With revPBE, we obtain for Cd1 Cu1 O6 Se2 [P2_1/c] (remark: it relaxed far from the starting structure) a unit-cell edge length a of 7.373 Å, a lattice parameter b of 12.700 Å, a cell parameter along the c axis of 7.593 Å and a β of 96.14 degrees. Calculations on B3 Ca4 O10 Pr1 [Cm] with PBE0 yield a unit-cell edge length a of 8.147 Å, a lattice parameter b of 16.034 Å, a cell parameter along the c axis of 3.620 Å and a β of 101.46 degrees. When it is measured, a = 8.135, b = 16.067, c = 3.602 Å (295 K, powder XRD, on the paper's own axes). With r2SCAN, we obtain for tetragonal Mo5Si3 [I4/mcm] a cohesive energy E_coh of 5.66 eV atom⁻¹. With r2SCAN, we obtain for cesium vanadium oxide (CsVO3) [Pbcm] a formation energy per atom of -2.57 eV atom⁻¹. With r2SCAN+rVV10, we obtain for B8 Cd12 Ge17 O58 [P-4] a volume per atom of 11.0 Å3/atom. Experiment gives it a volume of 11.02 Å³/atom (293 K, diffraction). With MS2, we obtain for Fe2MnSi [Fm-3m] a volume per atom of 10.7 Å3/atom. Experiment gives it a volume of 10.92 Å³/atom (diffraction). With HSE06+D3, we obtain for wolframite NiWO4 (remark: D3 may have made this false; of the electrons alone, at long wavelengths) a refractive index n of 2.22 and a refractive index anisotropy (Δn) of 0.119. Calculations on alunite (KAl3(SO4)2(OH)6) with rVV10 yield a volume per atom of 9.5 Å3/atom. As measured, it has a volume of 9.42 Å³/atom (diffraction).